Calculated properties

At the DFT-HSE06 level, TlRbLi2TeSe in Pm shows a computed minimum vertical band gap of 2.235 eV.
According to HSE06+D3, carbon tetrafluoride phase II (at 2 GPa) has a computed minimum vertical band gap of 12.36 eV.
According to DFT-HSE06, hexagonal perovskite barium nickelate has a computed minimum vertical band gap of 3.257 eV.
At the DD-RSH-CAM level, C2F6Hg2O6S2 in P-1 (at 6 GPa) shows a computed minimum vertical band gap of 6.298 eV.
According to DFT-HSE06, MgHg2Be2Te5 in R3m (at 4 GPa) has a computed minimum vertical band gap of 1.522 eV.
According to DFT-HSE06, In3AlO6 in Cmc21 has a computed minimum vertical band gap of 2.392 eV.
According to DFT-HSE06, perovskite bismuth indate in Pna2_1 (-1.6% uniaxial strain along [010]) has a computed minimum vertical band gap of 4.296 eV.
According to DD-r2SCANH, C6H4Br2O2Se in Pc (at 0.5 GPa) has a computed minimum vertical band gap of 5.330 eV.
At the DFT-r2SCAN level, silver zinc phosphate (AgZnPO4) in I-4 shows a computed minimum vertical band gap of 2.879 eV.
At the r2SCAN+D3(BJ) level, C22Br14 in C2/m shows a computed minimum vertical band gap of 2.200 eV.
At the TASK level, C4H3Cl2NS in P2_1/c shows a computed minimum vertical band gap of 3.906 eV.
At the DFT-HSE06 level, CaPb2Te3 in P-3m1 shows a computed minimum vertical band gap of 1.643 eV, an arithmetic mean of the Voigt and Reuss shear moduli of 24.69 GPa, a Young's modulus (Voigt–Reuss–Hill average) of 61.75 GPa, an elastic stiffness coefficient c11 of 71.91 GPa, an elastic stiffness coefficient c12 of 20.36 GPa and an elastic stiffness coefficient c13 of 31.05 GPa.
At the HSE03 level, mercury telluride (HgTe) in P3_221 (-2.4% uniaxial strain along [0001]) shows a computed minimum vertical band gap of 1.196 eV and a median optical transition energy of 3.218 eV. In experiments on unstrained HgTe (F-43m), the band gap is 0 eV (a semimetal, at an unstated temperature).
According to DFT-HSE06, Ge4SPoTe2 in Fmm2 has a computed minimum vertical band gap of 0.471 eV.
According to rVV10, C8H20Cl4Se2Sn in P2_1/c (at 0.5 GPa) has a computed minimum vertical band gap of 2.261 eV.
According to DFT-HSE06, magnesium oxide (MgO) in R3m has a computed minimum vertical band gap of 5.247 eV and a median optical transition energy of 11.58 eV. In experiments on MgO (Fm-3m), the band gap is 7.67 eV (ground-state structure, not zinc-blende).